Simulation summary

When InGaN2 (Cm) (-1.5% axial strain in the [001] direction) is calculated with DFT-PBEsol, the harmonic mean of the directional hole effective masses is 0.183 m_e, the energy difference ΔE with respect to the unstrained lattice is 1.961 meV per atom and the tension-positive uniaxial stress is -3.038 GPa.
When Sr6Y2Cr4O15 (C2) is calculated with PBE+U, the net spin moment is 0.00 μB per atom.
We ran DFT-PBE on RhNiCu (Fmm2) and found that its near-Fermi-level density of states (DOS, window half-width ≈ 0.2 eV) is 1.352 states/eV per atom, its average band velocity magnitude at E_F is 2.734 10⁵ m/s, its spin polarization P close to the Fermi level is -39.59 % and its largest atomic spin magnetic moment is 0.647 Bohr magnetons.
We ran vdW-DF-cx on Li2BaTa2O7 (I4/mmm) and found that its electron effective mass is 0.42 m_e.
When CuCl2 (Fm-3m) is calculated with PBEsol+D3(BJ), the E_f is -0.16 eV per atom. Experimentally, CuCl2 (C2/m) has a formation enthalpy of -220.1 kJ/mol (298 K).
When KCuSeO6 (P312) (at 12 GPa) is calculated with mBJ, the calculated minimum direct band gap is 1.526 eV.
When TaNbCN (Pmm2) is calculated with DFT-PBE, the volumetric mass density is 11.09 g/cm³, the mean NN distance is 2.247 Å, the lattice parameter along the a axis is 2.872 Å, the unit-cell parameter b is 3.013 Å, the unit-cell parameter c is 5.189 Å and the average nearest-neighbor distance at the 6-coordinate Nb site is 2.253 Å.
We ran DFT-r2SCAN on InGa5P6 (P3m1) (+1.8% shear strain between [1-100] and [11-20]) and found that its harmonic mean of the directional hole effective masses is 0.341 m_e, its energy difference ΔE with respect to the unstrained lattice is 1.165 meV per atom and its shear stress is 0.939 GPa.
When half-Heusler ScNiBi (F-43m) is calculated with GW (G0W0 from PBE), the calculated band gap E_g is 0.49 eV.
We ran TPSS on Pb2SnCd2S5 (R3m) and found that its V/N is 23.7 A^3/atom.
We ran DFT (LDA) on 3R-MoS2 (R3m) and found that its V/N is 16.9 A^3/atom. Experiment gives MoS2 (R3m) a volume of 17.73 Å³/atom (diffraction).
When TiSnS (P3m1) is calculated with DFT-PBE (remark: without LO-TO splitting), the highest-frequency Γ mode without LO–TO splitting is 362 cm-1.